Calculated properties

Task: estimate the HSE06 result for the (001) surface of ZrTiO4 in P21 (10.2 Å film).
Answer: calculated band gap 3.60 eV
Experimentally, bulk ZrTiO4 (alloy, Pbcn) has a band gap of 3.65 eV (diffuse reflectance at room temperature).

Q: What does HSE06 give for the (100) facet of tetragonal MgFr₂F₄ in I4/mmm, no. 139 (film thickness 4.2 Å)?
A: The ionization energy is 7.54 eV.

Q: What does PBEsol give for Nb substituting for Ge in Cu2GeTe3 in Cm (1 in 5)?
A: The substitution energy is 0.48 eV.

Q: What does DSH give for As substituting for Te (site 4 of 6) in Sc2BiSbTe6 in P1 (1 in 18)?
A: The calculated widest gap near the Fermi level is 0.398 eV, the calculated gap between filled and empty levels is 0.351 eV, the net spin moment of the cell is 1 μB and the largest spin moment on one atom is 0.422 μB.